DFT results

compound; space group; system; experiment; functional; remark; result
Zr2PdSi2; Immm; -; -; LDA; doubtful: it includes the strain energy of another functional's geometry; formation energy -1.0 eV/atom
MgCu2SiTe4; Amm2; fixed MgCu2GeTe4 cell; -; HSE; -; density of states within about 0.2 eV of the Fermi level 0.101 states/eV per atom
Cu2Ag; P63/mmc; -; -; r²SCAN; -; density of states within about 0.2 eV of the Fermi level 0.247 states/eV per atom
1T''-NbTe2; -; -; a = 19.39, b = 3.64, c = 9.38 Å (powder, X-ray diffraction, on the paper's own axes), density = 7.6 g/cm³; r2SCAN+D3(BJ); -; "lattice constant a 14.67 Å; lattice constant b 3.665 Å; lattice constant c 9.386 Å; density 7.328 g/cm³; mean distance to the nearest neighbour 2.741 Å; β of the conventional cell 110.3 °"
K4MgAsP; R3m; -; -; HSE06@PBE; -; calculated smallest direct gap 1.184 eV
AgCuSe2; P21/c; -; -; MACE-MPA-0 (machine-learned potential); -; "shear modulus (Hill average) 12.52 GPa; Young's modulus (Hill average) 33.56 GPa; Poisson's ratio (Hill average) 0.341; longitudinal speed of sound in a polycrystal 2.839 km/s; transverse speed of sound in a polycrystal 1.396 km/s; elastic Debye temperature 168.4 K"
SbSe2; P-3m1; -; -; revTPSS; -; "density of states within about 0.2 eV of the Fermi level 0.541 states/eV per atom; mean Fermi velocity 4.748 10⁵ m/s"
hexagonal-diamond Ge; P63/mmc; +1.5% biaxial strain in the (11-20) plane; -; HSE; -; "calculated smallest direct gap 0.335 eV; energy relative to the unstrained cell 5.853 meV/atom; mean in-plane stress, positive in tension 3.080 GPa"
Hf2Nb2WC5; R3m; -; -; GGA-PBEsol; -; calculated band gap 0.0 eV
CdBe7S5Se3; P3m1; -; -; r²SCAN; -; "lattice constant a 3.594 Å; lattice constant c 23.89 Å; density 3.559 g/cm³; mean distance to the nearest neighbour 2.162 Å"
NiAuAg3In; P-6m2; -; -; LAK; -; density of states within about 0.2 eV of the Fermi level 0.379 states/eV per atom
BaSrCa2Zn2N4; Amm2; -; -; GGA-PBEsol; -; calculated band gap 0.5 eV
C10H5Cl2NO2; P-1; under 2 GPa pressure; -; HSE06+D3; -; calculated smallest direct gap 3.727 eV
Pd2BiTe; P-6m2; -2.4% uniaxial strain parallel to [1-100]; -; HSE; -; "density of states within about 0.2 eV of the Fermi level 0.380 states/eV per atom; mean Fermi velocity 6.608 10⁵ m/s; energy relative to the unstrained cell 1.778 meV/atom; uniaxial stress, positive in tension -1.267 GPa"
HfSn2SSe5; P3m1; -; -; r2SCAN+rVV10; -; formation energy -0.9 eV/atom
Ag; Im-3m; -; -; GGA-PBEsol; -; "density of states within about 0.2 eV of the Fermi level 0.280 states/eV per atom; mean Fermi velocity 13.72 10⁵ m/s"
WS3; Pm-3m; +1% uniaxial strain parallel to [111]; -; TM; doubtful: the k-mesh, or the interpolation on it, may be too coarse; "energy relative to the unstrained cell 0.548 meV/atom; uniaxial stress, positive in tension 0.718 GPa"
TaTi3C2Al2; Pmm2; fixed TaTi3C2Si2 cell; -; r²SCAN; -; "mean distance to the nearest neighbour 2.284 Å; mean distance from the Al site to its 10 nearest neighbours 2.818 Å"
Sr2BO3Br; P321; -; -; r²SCAN; -; "density 3.313 g/cm³; mean distance to the nearest neighbour 1.949 Å; lattice constant a 5.126 Å; lattice constant c 6.916 Å; mean distance from the Sr site to its 3 nearest neighbours 2.339 Å"
HfRh4In2Si; P4/mmm; -; -; r²SCAN; -; "density 11.25 g/cm³; mean distance to the nearest neighbour 2.697 Å; lattice constant a 4.268 Å; lattice constant c 6.867 Å; mean distance from the In site to its first shell of neighbours 2.854 Å"
SrOsFeSe6; P-31m; -; -; r²SCAN; "not the ground state; doubtful: it includes the strain energy of another functional's geometry"; formation energy -0.5 eV/atom
NaLaO2; I41/amd; -; -; GGA-PBEsol; -; volume 16 Å³/atom
NbMo3S7Se; Cm; -; -; r2SCAN+D3(BJ); -; formation energy -1.1 eV/atom
FeIr3; Pm-3m; +2.25% [110] uniaxial strain, lateral dimensions fixed; -; OFR2; -; "density of states within about 0.4 eV of the Fermi level 1.040 states/eV per atom; largest spin moment on one atom 2.743 μB"
BaOsFeO6; P-31m; -; -; mBEEF; -; "density of states within about 0.4 eV of the Fermi level 0.393 states/eV per atom; spin polarisation near the Fermi level -26.11 %; largest spin moment on one atom 2.239 μB"
Mo2Au; I4/mmm; -; -; r²SCAN; -; volume 16 Å³/atom
MgCd2Sn2Te5; R-3m; -; -; SevenNet-l3i5 (machine-learned potential); -; bulk modulus 43 GPa
MgZr2ScRu2; I4/mmm; -; -; r²SCAN; -; volume 19 Å³/atom
TaMoCo4; P-3m1; -; -; rSCAN; -; magnetic moment 1.2 μB/atom
CrCu5; Cm; -; -; r²SCAN; doubtful: it includes the strain energy of another functional's geometry; formation energy 0.1 eV/atom
NaLiRaSnSe4; I-4; under biaxial strain of -2.4% in the (001) plane; -; r²SCAN; -; "onset of strong absorption (10 per μm) 3.011 eV; reflectance at 589 nm 18.95 %; refractive index at 589 nm 2.542; extinction coefficient at 589 nm 0.000; refractive index at 193 nm 1.965; extinction coefficient at 193 nm 1.699"
Mo3TaC2N2; R-3m; -; -; PET-OMat-S (machine-learned potential); -; "shear modulus (Hill average) 69.79 GPa; Young's modulus (Hill average) 195.1 GPa; elastic constant C11 489.6 GPa; elastic constant C12 197.7 GPa; elastic constant C13 274.8 GPa; elastic constant C33 391.0 GPa"